Po2Bi2S, 2D slab, two layers, parallel, Po over Po by r2SCAN+D3(BJ) => bilayer E_bind per unit area 0.228 J/m^2
CaRhGeN in P4/nmm, #129 by HISS => calculated bandgap energy 0.0 eV
Ge2BiAsSe2 in Cm, #8, 1 + 1 superlattice by r2SCAN+D3(BJ) => E_form -0.1 eV per atom
Ca2Mg4Se3S3 in P2/m, #10, 1 + 1 superlattice by DD-RSH-CAM => calculated bandgap energy 3.9 eV
MoWB2O8 in P-4, #81, 1 + 1 superlattice by DFT (PBEsol) => density of states within about 0.4 eV of the Fermi energy 0.388 states/eV per atom, spin polarization P close to the Fermi level 29.72 %, highest spin moment of any atom 0.641 μ_B
BaGaSnH in P3m1 by HSE06 hybrid DFT => reciprocal of the direction-averaged inverse hole effective mass 0.090 mₑ
Sr-Ni-Cu compound SrNiCu2 in R3m, #160 by PET-OMat-S (machine-learned potential) => bulk modulus 60 GPa
TiNiSi-type MnCoGe by DFT (PBEsol) => total magnetic moment per atom 1.2 Bohr magnetons per atom; vs measured: saturation moment per atom 1.387 μB (polycrystal, 5 K, SQUID magnetometry)
CrSCl, sheet, two layers, parallel, Cl over Cr by HISS (remark: doubtful) => E_vac − E_VBM 8.5 eV
lanthanum aluminum telluride LaAlTe2 in Pm, #6 by PET-OMAD-S (machine-learned potential) => bulk modulus 48 GPa
Ta-Zn compound Ta3Zn in Pm-3n, #223 by HSE06 hybrid DFT (remark: doubtful: it includes the strain energy of another functional's geometry) => E_form 0.1 eV per atom
ZrNbMo2SiGe in P2_1, #4, 2 + 2 superlattice by r2SCAN meta-GGA => mean bond length at the Si site for 9-fold coordination 2.667 angstrom, mean bond length at the Ge site for 9-fold coordination 2.697 angstrom